According to HSE06, L21 AlFeCo2 has a magnetic moment of 1.25 μB/atom. In the lab, AlFeCo2 (Fm-3m) shows a saturation moment per atom of 1.317 μB. According to SevenNet-l3i5 (machine-learned potential), monoclinic Pb3SiC in Cm, no. 8 (remark: doubtful: it relaxed to a cell whose proportions differ from the given one's by over 8%) has an incompressibility of 24 GPa.